DFT results

KVO3 (Pbcm) was studied in BLYP, where its ion-clamped dielectric constant equals 3.08.

Experimentally, Al2Ce (Fd-3m) has a = 8.04 Å (C15 (Cu2Mg type)). Within r²SCAN+D4, MgCu2-type Al2Ce is found to have an a of 7.957 angstrom.

Within BLYP, scheelite HfGeO4 is found to have a shear modulus of a randomly oriented polycrystal of 86.3 GPa, a polycrystalline Young's modulus E of 226 GPa, an isotropic transverse contraction ratio of 0.307, a c11 of 380 GPa, a c12 of 153 GPa and a c13 of 118 GPa.

Experiment gives WCaSr2O6 (P21/c) a volume of 13.84 Å³/atom (293 K, diffraction). double perovskite WCaSr2O6 (#14) was studied in revPBE+D3, where its atomic volume equals 14 Å3/atom.